DFT results

Compound	Symmetry	Case	Theory	Remark	Result	experiment
Ni9HgTl2	I4mm, no. 107	-	DFT (PBE)	-	formation energy 0.22 eV per atom	-
La5Si3	I4/mcm, no. 140	-	DFT (PBE)	-	volume 27.9 Å³ per atom	volume = 28.05 Å³/atom (diffraction)
Na2SO	P31m, no. 157	-	DFT (PBE)	-	lattice constant a 7.176 Å; lattice constant c 4.842 Å; density 2.170 g/cm³; mean distance to the nearest neighbour 2.056 Å; shortest distance from Na to its first shell of neighbours 2.286 Å; longest distance from Na to its first shell of neighbours 2.502 Å	-
Ge2VBiS5	P3m1, no. 156	under 3 GPa	HSEsol	-	magnetic moment 0.22 μB per atom	-
SnO2	C2/c	-	HSE06@PBE	-	theoretical band gap 2.75 eV	SnO2 (phase not stated): band gap = 3.5 eV (before swift heavy ion irradiation)
ZnIn2Se4	Aem2, no. 39	ε_biax = +1.2% in the (001) plane	DFT (PBEsol)	-	hole mass (harmonic mean over directions) 0.335 m_e; energy relative to the unstrained cell 1.091 meV/atom; mean in-plane stress, positive in tension 0.570 GPa	-
WSSe	P-3m1	-	rev-vdW-DF2	-	bulk modulus 55 GPa	-
Rb2Te	P63/mmc	at 3 GPa	revPBE+D3(BJ)	-	electron effective mass 0.25 electron masses	-
CuScO2	P4/mmm, no. 123	-	DFT (PBE)	-	density of states within about 0.2 eV of the Fermi level 0.312 states/eV per atom; mean Fermi velocity 5.026 10⁵ m/s	-
rock-salt InN	-	ε_biax = -1.5% in the (001) plane	GFN1-xTB (tight binding)	-	energy relative to the unstrained cell 6.214 meV/atom; mean in-plane stress, positive in tension -5.098 GPa	-
HfBiCl	-	sheet, +3% biaxial strain in its plane	DFT (PBE)	-	lowest optical phonon at the zone centre (negative if imaginary) 24.45 cm⁻¹	-
SbInSe2Te	R3m, no. 160	-	optB88-vdW	doubtful: it includes the strain energy of another functional's geometry	formation energy -0.26 eV per atom	-